With PBEsol, we obtain for L12 Fe3Ni (ε_biax = -3.6% in the (111) plane, all other strains zero) a net moment of 1.19 μB per atom.
With BLYP, we obtain for BaYMn2O5 (barium yttrium manganese oxide) in No. 123 ([001] axis strained uniaxially by -2.4%) (remark: not the ground state) a net moment of 0.81 μB per atom. In experiments on unstrained BaYMn2O5 (P4/nmm), the saturation moment per atom is 0.1056 μB (powder, magnetization).
With PBEsol, we obtain for TiVO4 (titanium vanadium oxide) in No. 31 (in the TiMnO4 lattice) a net moment of 0.17 μB per atom.
Calculations on Rb6FeO4 (rubidium iron oxide) in No. 186 with r²SCAN yield a net moment of 0.00 μB per atom.
Calculations on intermetallic MnFe2Pt4Ni5 in No. 25 ((100) biaxial strain, ε = +2%) with r²SCAN yield a net moment of 1.30 μB per atom.
With optB88-vdW, we obtain for PbRuO3 in Pm-3m a net moment of 0.25 μB per atom.
Calculations on VSi4C4Sn in P3m1 with PBEsol yield a net moment of 0.21 μB per atom.
Calculations on BaMnSb2 (barium manganese antimonide) in No. 139 with PBE (remark: not the ground state) yield a net moment of 1.06 μB per atom.